Computed values

Task: estimate the HSE result for the (100) surface of Rh-Pt compound Rh5Pt2 (space group I4/mmm, No. 139) (d_slab = 6.7 Å).
Answer: calculated band gap 0.00 eV

Task: estimate the r²SCAN result for the scandium hafnium oxide Sc2HfO5 (space group Cmcm, No. 63).
Answer: calculated band gap 5.25 eV

Task: estimate the HSE result for the (110) surface of Au-In-Sn compound Au3In3Sn2 (space group Pmm2, No. 25) (d_slab = 7.1 Å).
Answer: calculated band gap 0.00 eV

Task: estimate the HSE result for Sn2GeTe3Se (space group Cm).
Answer: calculated band gap 0.00 eV

Q: What does HSE give for the (110) surface of Sc-Pt-In compound ScPt2In (space group P4/mmm, No. 123) (d_slab = 7.3 Å)?
A: The calculated band gap is 0.00 eV.

Task: estimate the mBEEF result for a thin (110)-oriented layer of Y-Ni-Cu compound YNiCu (slab thickness of about 9 Å, indexed in the ordered cell, Cu atoms nearest the surface replaced with Au).
Answer: calculated band gap 0.00 eV

Task: estimate the HSE result for the (101) surface of indium bismuthide (space group P4/nmm, No. 129) (d_slab = 3.5 Å).
Answer: calculated band gap 0.00 eV

Q: What does optPBE-vdW give for the (100) surface of Rh-Ag-Ga compound Rh2AgGa2 (space group P4/mbm, No. 127) (d_slab = 7.1 Å)?
A: The calculated band gap is 0.00 eV.

Task: estimate the PBEsol+DMFT result for the Rh-Ga compound RhGa (space group P2_13, No. 198).
Answer: calculated band gap 0.00 eV

Q: What does HSE give for the francium sodium phosphide FrNa2P (space group Pmmn, No. 59)?
A: The calculated band gap is 0.62 eV.

Q: What does HSE give for the (001) surface of In2GaAlSe6 (space group C2/c) (10.5 Å film)?
A: The calculated band gap is 2.31 eV.

Task: estimate the r²SCAN result for SrCa3Au8Al4 (space group Imm2).
Answer: calculated band gap 0.00 eV

Task: estimate the HSE result for the (100) surface of CaNiSb2 (space group P4/nmm) (10.8 Å film).
Answer: calculated band gap 0.00 eV

Q: What does HSE give for the Cu-Al compound Cu7Al (space group R-3m, No. 166)?
A: The calculated band gap is 0.00 eV.

Task: estimate the HSE result for BaSrTiSnO6 (space group F-43m, No. 216).
Answer: calculated band gap 4.67 eV

Experimentally, CaTaNO2 (alloy, Pnma) has a band gap of 2.44 eV.
Q: What does r²SCAN give for CaTaNO2 (space group I4/mcm)?
A: The calculated band gap is 1.53 eV.

Experiment gives bulk Ni2Si (Pnma) a band gap of 0 eV (metallic, no gap).
Task: estimate the HSE03 result for the (100) surface of dinickel silicide (space group P4/nmm, No. 129) (d_slab = 11.9 Å).
Answer: calculated band gap 0.00 eV

Q: What does LDA give for the strontium copper sulfide Sr2Cu3S5 (space group Immm, No. 71)?
A: The calculated band gap is 0.00 eV.

Q: What does HSE give for the (11-20) surface of Na2LiCoH6 (space group P-3m1) (10.0 Å film)?
A: The calculated band gap is 3.79 eV.

Q: What does GW (G0W0@r²SCAN) give for Ag3AsSe4 (space group Pmn2_1, No. 31)?
A: The calculated band gap is 0.80 eV.

Q: What does HSE give for the W-Co-Ni compound WCoNi2 (space group I4/mmm, No. 139)?
A: The calculated band gap is 0.00 eV.

Task: estimate the HSE result for the (110) surface of Zr4AuIn3 (space group P4/mmm) (8.8 Å film).
Answer: calculated band gap 0.00 eV

Task: estimate the HSE result for the manganese iron cobalt germanide Mn5Fe7Co2Ge2 (space group Pm, No. 6).
Answer: calculated band gap 0.00 eV

Task: estimate the PBEsol+DMFT result for the barium zinc nickel oxide Ba3ZnNi2O6 (space group C2, No. 5).
Answer: calculated band gap 3.39 eV